{"formula": "cubic BAs", "sg": "F-43m", "xc": "PBEsol+D3", "calculated E_g (direct) [eV]": 3.413, "experiment": "smallest direct gap 4.12 eV (zinc blende, 300 K, spectroscopic ellipsometry)"}